Calculated properties

1. Pb3Si5C4Ge4 [Pm]: GGA-PBEsol formation enthalpy 0.45 eV per atom
2. Sn2RbKO3 [R-3m], (0001) biaxial strain, ε_∥ = +1.6%, ε_⊥ = 0: LDA (remark: doubtful) one-third of the trace of the high-frequency dielectric tensor 5.468
3. Cu7InO4 [C2/m]: MACE-MPA-0 (machine-learned potential) (remark: without LO-TO splitting) ω_max(Γ) 627 cm^-1
4. Zn2C [Pnnm]: r²SCAN (remark: doubtful: it includes the strain energy of another functional's geometry) formation enthalpy 0.55 eV per atom
5. dolomite-type MgCdC2O6: PBE0@PBE calculated lowest direct band-gap energy E_dir 7.257 eV
6. ZnMg2O3 [C2/m], under biaxial strain of -1.5% in the (001) plane: rigid-ion Morse (force field) E(ε) − E(0) 4.850 meV atom⁻¹, mean in-plane stress σ_∥ (positive = tensile) -5.644 GPa
7. WReSe4, sheet, +3.6% biaxial strain in its plane: LDA electron work function 5.16 eV
8. K2As2SnS6 [P-3], under uniaxial strain of -1.5% in the [11-20] direction: HSE03 calculated lowest direct band-gap energy E_dir 2.336 eV
9. NiSi [Pmmn], pressure: 4 GPa: GFN1-xTB (tight binding) (remark: doubtful: it relaxed to a cell whose proportions differ from the given one's by over 8%; without LO-TO splitting) ω_max(Γ) 340 cm^-1; vs experimental value: NiSi (Pnma): highest zone-centre phonon = 398 cm⁻¹ (film, Raman scattering at room temperature)
10. SnZrSr2O6 [Amm2]: rigid-ion Morse (force field) (remark: doubtful) average volume per atom 14.0 A^3/atom
11. rutile NbO2 [P42/mnm]: BLYP DOS within ~0.2 eV of E_F 0.577 states/eV per atom
12. ordered ZnS0.5Se0.5 [P-4m2], under biaxial strain of -1.6% in the (001) plane: GGA-PBEsol average volume per atom 20.5 A^3/atom
13. Ti3TaSi3Ge [Pm], +2.4% shear deformation between [100] and [010]: optB88-vdW calculated band gap E_g 0.00 eV
14. Cr2YLaO6 [R3], pressure: 5 GPa: r²SCAN net magnetic moment μ 0.00 μ_B/atom
15. SnCuP2 [I-42d]: r²SCAN (remark: doubtful: it includes the strain energy of another functional's geometry) formation enthalpy -0.04 eV per atom
16. LaLiSb2O7 [I-4m2]: LDA average volume per atom 13.2 A^3/atom
17. NiCo2Fe [P4/mmm], under uniaxial strain of +2% in the [100] direction: GGA-PBE net magnetic moment μ 1.53 μ_B/atom
18. Co5Fe6V [Cmmm], +4.5% shear deformation between [100] and [010]: revPBE (remark: doubtful) DOS within ~0.4 eV of E_F 0.769 states/eV per atom, spin polarization around the Fermi energy -43.12 %, max. atomic spin moment m_s 2.826 μ_B
19. ordered In0.5Ga0.5P [Cm]: SevenNet-0+D3(BJ) (machine-learned potential) total-energy difference E − E(ordered P3m1) -7.905 meV atom⁻¹
20. α-Zr, under uniaxial strain of +1% in the [11-20] direction: PET-OMat-S (machine-learned potential) lowest optical-branch frequency at the BZ center (negative for an imaginary mode) 57.77 cm^-1
21. NbZrSr2O6 [I4/m], under biaxial strain of +1.2% in the (100) plane: GGA-PBE average volume per atom 14.0 A^3/atom
22. rutile TiO2 [P42/mnm]: PET-MAD-S 1.6 (machine-learned potential) lowest optical-branch frequency at the BZ center (negative for an imaginary mode) -109.5 cm^-1
23. Cd2PI [R3m], under biaxial strain of -1.5% in the (0001) plane: PBE+D3 average volume per atom 30.8 A^3/atom
24. CrSbS3, sheet: WC DOS within ~0.2 eV of E_F 0.447 states/eV per atom, spin polarization around the Fermi energy 96.96 %, max. atomic spin moment m_s 3.143 μ_B